DFT results

r²SCAN gives CaTb2S4 (space group I-42d) a B0 of 74 GPa. r²SCAN predicts that BaLa2Si28N40 (space group P1) has a B0 of 165 GPa. r²SCAN gives the Fe-Ru-Al compound FeRu2Al3 (space group Cmmm) (non-spin-polarized) a B0 of 211 GPa. r²SCAN predicts that Y2Mn2B7C (space group Pmc2_1) has a B0 of 198 GPa. r²SCAN gives ordered Ba0.75Sr0.25Al2 (space group R3m) a B0 of 46 GPa. r²SCAN predicts that the Er-Zr-Ru-Pd compound Er3Zr3RuPd2 (space group P-62m) has a B0 of 100 GPa. r²SCAN predicts that 211 MAX phase Ta2AlC has a B0 of 208 GPa. In experiments on it, the bulk modulus is 251 GPa (by compression in a diamond-anvil cell). r2SCAN+rVV10 gives V2W8Mo2O35 (space group P-1) a B0 of 112 GPa.